1. InGa3Al4N2P6 (space group Cm), [100]–[010] shear strain: +2.4%: GGA-PBEsol E_strained − E_unstrained 1.153 meV atom⁻¹, tangential stress 0.826 GPa
2. Y4SnSbS2 (space group P2/m), -0.8% (010) biaxial strain: r²SCAN atomic volume 25 Å³/atom
3. TaCdCu (space group P4/nmm): r²SCAN theoretical band gap 0.0 eV
4. Ta7Ir (space group Im-3m): optB86b-vdW atomic volume 17 Å³/atom
5. V2Mn2FeAl (space group Cmcm): PET-OMat-S (machine-learned potential) atomic volume 12 Å³/atom
6. AuCl3 (gold trichloride) (space group P2_1/c): evGW0@r2SCAN theoretical smallest direct gap 4.151 eV
7. C6H18B3Cl6N3Si3 (space group R3c): rVV10 bulk modulus K 12 GPa
8. Co4Pt (space group I4/m), spins 120° spiral: DFT-LDA magnetization M 0.0 μB per atom
9. CoRuAgCu (space group Pmm2): GGA-PBEsol Hill-averaged Poisson ratio 0.361, isotropic aggregate VP 5.128 km s⁻¹, polycrystalline transverse sound velocity 2.394 km s⁻¹, Debye temperature from elastic wave velocities 340.1 K
10. TiRhAgAl (space group I-4m2): HSE12s atomic volume 15 Å³/atom
11. C9H8INO2S (space group P-1), at p = 3 GPa: HSE06+D3(BJ) atomic volume 10 Å³/atom [measured: C9H8INO2S (P-1) at ambient pressure: volume 12.69 Å³/atom (298 K, diffraction)]
12. Co4PdPt3 (space group Cm): r²SCAN magnetization M 1.2 μB per atom
13. TaRuCo2 (space group P4/mmm), uniaxial strain ∥ [100]: -1.2%: BEEF-vdW N(E) within ~0.2 eV of EF 1.058 states/eV per atom, mean Fermi velocity ⟨vF⟩ 3.124 10⁵ m/s, E_strained − E_unstrained 1.132 meV atom⁻¹, uniaxial stress (tension positive) -2.309 GPa
14. Cu6Si2O7 (space group P2/c): GW (G0W0@r2SCAN) theoretical smallest direct gap 1.397 eV
15. Ni3Co4Pt3 (space group P3m1): EAM (force field) (remark: without LO-TO splitting) highest Γ-point phonon frequency 306 cm-1
16. Ga2B4N3P3 (space group P3m1): HSE atomic volume 11 Å³/atom